aluminum tantalate in Pbcn by PBEsol => computed band gap 3.35 eV
WMoS₃Se in Cm, two-dimensional structure, 1L by PBE+D3(BJ) => hole mass (harmonic mean over directions) 0.529 m_e
In₄Te₂SeS in Pm, two-dimensional structure, 2 monolayers by MACE-MPA-0+D3(BJ) (machine-learned potential) => cleavage energy 0.28 J/m²
Co2ZrSi2 in I4/mmm, Mo substituting for Zr, 1 in 5 by PET-OMat-S (machine-learned potential) => substitution energy 2.50 eV
HfSn₃S₄Se₄ in Pm by PET-OMat-S+D3(BJ) (machine-learned potential) (remark: without LO-TO splitting) => top optical phonon 310 cm⁻¹
W₂Se₃Te in Pmn2₁, two-dimensional structure, 1L by r2SCAN (remark: doubtful) => electron affinity 3.32 eV
In₆AlGaN₈ in Cm by GFN1-xTB (tight binding) => bulk modulus 81 GPa
WTaSe₃Te in P3m1, Ga-for-W substitution (Ga_W), site fraction 1/4 by rev-vdW-DF2 => substitution energy 2.30 eV
CdBiO₂Cl in P2₁/m, two-dimensional structure, 1L by PBE+D3 => electron affinity 3.47 eV
Sn₂Pb₆Se₅TeS₂ in Pm by PBEsol => energy of formation -0.48 eV per atom
V3Al in Pm-3n by PBEsol (remark: doubtful) => density of states within about 0.4 eV of the Fermi level 1.480 states/eV per atom, spin polarisation near the Fermi level -3.90 %
(0 1 0)-oriented orthorhombic cesium lead bromide surface, 9.1 Å thin film by HSE06 => computed smallest direct gap 4.109 eV
RuNiGe₂ in P2₁ by LDA => computed band gap 0.00 eV
Ge3Si3N8 in C2, neutral Si interstitial, 28-atom cell by PBE0 => computed widest gap near the Fermi level 3.230 eV, computed gap between filled and empty levels 3.230 eV
Fe2Co21B6 in Fm-3m, neutral B interstitial, 29-atom cell, from the pure elements by PBE => defect formation energy -0.15 eV
Si₅C₂Ge₃ in Cm by LDA => density of states within about 0.2 eV of the Fermi level 0.115 states/eV per atom
B₂PN in Cm by LDA (remark: doubtful) => mean electron mass 0.41 electron masses
SiGe in P-3m1 by WC => computed gap between filled and empty levels 0.195 eV
In₂Al₂AsSb₃ in Pm, neutral vacancy on the Al sublattice (V_Al) (site 1 of 4), 32 atoms per supercell, pure elements as reference by r2SCAN (remark: doubtful) => defect formation energy 2.64 eV
tetraindium tritelluride in R3̄m, As-for-In substitution (As_In) (next to 6 Te), site fraction 1/16 by PET-MAD-S 1.6 (machine-learned potential) => substitution energy 1.10 eV
Sr2ZrSnO6 in I4/m, (100) surface, 8.7 Å film by PBE => ionization potential 5.88 eV
(1 1 0)-oriented RhAl₃ surface in P4/mmm, 10.1 Å thin film by r2SCAN (remark: doubtful: it includes the strain energy of another functional's geometry) => surface energy 1.65 J/m²
Sn₄Se₅S₃, two-dimensional structure by PBE (remark: doubtful) => electron affinity 5.39 eV
CsMnSb in P4/nmm by PBEsol => lattice constant a 4.576 Å, lattice constant c 9.099 Å [experimental value: a = 4.762 Å (powder, 10 K, neutron diffraction)]
Ta₃Al₅ in Pmmm by PBE => lattice constant a 3.874 Å, lattice constant b 4.076 Å, lattice constant c 8.303 Å
(0001)-oriented rhombohedral antimony surface, 11.0 Å thin film by LDA => surface energy 0.38 J/m²
MoWSe₄ in P6̄m2, S-for-Se substitution (S_Se) (next to 3 W), site fraction 1/16 by rev-vdW-DF2 (remark: doubtful: it includes the strain energy of another functional's geometry) => substitution energy -0.72 eV
Bi₆Te₆Se₂S, two-dimensional structure by HSE06 => ionization potential 5.96 eV
YNbSe₄ in P6̄m2, neutral antisite Nb on the Y sublattice (Nb_Y), 24-atom simulation cell by PBEsol (remark: doubtful) => density of states within about 0.4 eV of the Fermi level 0.689 states/eV per atom
(1 0 0)-oriented Fe₂PtPd surface in I4/mmm, 3.8 Å thin film by PBEsol => net moment 1.74 μB per atom
Ga₂SeS in P3m1, neutral vacancy on the Ga sublattice (V_Ga) (site 8 of 8), 48-atom simulation cell by PBE+D3(BJ) => computed widest gap near the Fermi level 0.302 eV, computed gap between filled and empty levels 0.000 eV
TaTiSi₂ in R3̄m, neutral vacancy on the Ta sublattice (V_Ta), 28-atom simulation cell by PBEsol => density of states within about 0.4 eV of the Fermi level 0.627 states/eV per atom